Task: estimate the PBEsol result for Al2Ti in Cmcm, orthorhombic.
Answer: bulk modulus 110 GPa

As measured, NbO (Pm-3m) has a volume of 12.44 Å³/atom (diffraction).
Task: estimate the PBEsol result for NbO (niobium monoxide) in Pm-3m, cubic.
Answer: volume 12.2 Å³ per atom

Task: estimate the PBEsol result for Li3As (lithium arsenide) in P63/mmc, hexagonal.
Answer: electron effective mass 0.28 electron masses

Task: estimate the HSE06 result for LiHgAs in F-43m.
Answer: calculated band gap 0.00 eV

Q: What does PBEsol give for Zn3Ga2 in R-3m?
A: The density of states within about 0.2 eV of the Fermi level is 0.355 states/eV per atom, the elastic constant C11 is 99.37 GPa, the elastic constant C12 is 62.27 GPa, the elastic constant C13 is 50.16 GPa, the elastic constant C33 is 70.25 GPa and the elastic constant C44 is 8.06 GPa.

Task: estimate the r²SCAN result for L12 Ag3Au in Pm-3m, cubic.
Answer: volume 17.3 Å³ per atom

As measured, unstrained AlSb (F-43m) has an electron mobility of 300 cm²/(V s) (295 K, Hall mobility). As measured, unstrained AlSb (cubic, F-43m) has a hole mobility of 420 cm²/(V s) (300 K).
Task: estimate the PBEsol on HSE06 bands + spin-orbit coupling result for AlSb in F-43m (+1.5% uniaxial strain along [111]).
Answer: electron mobility at 300 K (mean over directions) 257.8 cm²/(V s), electron mobility at 300 K (along the stress) 347.0 cm²/(V s), electron mobility at 300 K (across the stress, on average) 213.2 cm²/(V s), hole mobility at 300 K (mean over directions) 826.4 cm²/(V s), hole mobility at 300 K (along the stress) 287.4 cm²/(V s) and hole mobility at 300 K (across the stress, on average) 1096 cm²/(V s)

In experiments on MgS (Fm-3m), the highest zone-centre phonon is 240 cm⁻¹ (infrared spectroscopy).
Task: estimate the PBEsol result for niningerite (magnesium sulfide) (remark: without LO-TO splitting).
Answer: highest zone-center phonon 246 cm⁻¹

Measurements on unstrained CdTe (sphalerite, F-43m) find a Debye temperature of 163 K (0 K). Measurements on unstrained CdTe (zincblende, F-43m) find a Poisson's ratio of 0.41, a longitudinal speed of sound of 3.35 km/s and a transverse speed of sound of 1.7 km/s (300 K).
Q: What does PBEsol give for zinc-blende CdTe in F-43m (+2.4% biaxial strain in the (001) plane)?
A: The Poisson's ratio (Hill average) is 0.338, the longitudinal speed of sound in a polycrystal is 3.170 km/s, the transverse speed of sound in a polycrystal is 1.569 km/s and the elastic Debye temperature is 160.5 K.

Q: What does PBEsol give for PbFCl-type FIPb (remark: without LO-TO splitting)?
A: The highest zone-center phonon is 266 cm⁻¹.

Task: estimate the optB88-vdW result for NbW in Cmme, orthorhombic.
Answer: density of states within about 0.2 eV of the Fermi level 0.600 states/eV per atom and mean Fermi velocity 6.606 10⁵ m/s

In the lab, Li8SnO6 (R-3) shows a = 5.464, c = 15.267 Å (diffraction).
Task: estimate the PBEsol result for Li8SnO6 (octalithium stannate) in R-3, rhombohedral.
Answer: lattice constant a 5.457 Å, lattice constant c 15.28 Å, density 3.418 g/cm³ and mean distance to the nearest neighbour 1.923 Å

Task: estimate the HSE06 result for Al2As2InSb in I-4m2, tetragonal.
Answer: calculated band gap 1.34 eV

Task: estimate the HSE06 result for Ruddlesden-Popper strontium orthotitanate (-2% biaxial strain in the (001) plane).
Answer: calculated smallest direct gap 3.683 eV

Task: estimate the LDA result for RuCoNiAl3 in P4mm.
Answer: volume 11.8 Å³ per atom

Task: estimate the PBEsol result for Pd3Rh in Pm-3m, cubic.
Answer: longitudinal speed of sound in a polycrystal 5.214 km/s, transverse speed of sound in a polycrystal 2.539 km/s and elastic Debye temperature 349.8 K